In experiments on bulk Bi2Te3 (R-3m), the smallest direct gap is 0.18 eV. When a sheet of Bi2Te3 (space group R-3m) (3 layers) is calculated with HSE06@PBE, the computed minimum vertical band gap is 0.723 eV.
Measurements on bulk CdSe (sphalerite, F-43m) find a band gap of 1.7 eV (300 K, direct). When the zinc-blende CdSe (110) surface (12.9-Å-thick slab) is calculated with RPBE, the computed minimum vertical band gap is 1.295 eV.
Measurements on bulk KF (rock salt, Fm-3m) find a band gap of 10.8 eV (mostly low-temperature values). When the (001) facet of carobbiite (KF) (15.9-Å-thick slab) is calculated with SCAN, the computed minimum vertical band gap is 6.069 eV.
When the α-quartz-type BeF$_2$ (0001) surface (7.0-Å-thick slab) is calculated with HSE06@PBE, the computed minimum vertical band gap is 9.462 eV.
Experimentally, AlN (F-43m) has a smallest direct gap of 5.93 eV (film, spectroscopic ellipsometry). When the layered hexagonal AlN (11$\bar{2}$0) surface (space group P6$_3$/mmc) (6.6-Å-thick slab) is calculated with HSE06@PBE, the computed minimum vertical band gap is 3.224 eV.
We ran HSE06@PBE on the In$_2$PAs (110) surface (space group I$\bar{4}$2d) (6.3-Å-thick slab) and found that its computed minimum vertical band gap is 1.394 eV.
We ran HSE06@PBE on the GeSi$_2$N$_4$ (010) surface (space group P2$_1$/m) (4.4-Å-thick slab) and found that its computed minimum vertical band gap is 2.020 eV.
In experiments on bulk MgO (rocksalt, Fm-3m), the band gap is 7.5 eV (direct). We ran HSE on the wurtzite MgO (11$\bar{2}$0) surface (space group P6$_3$mc) (6.6-Å-thick slab) and found that its computed minimum vertical band gap is 4.559 eV.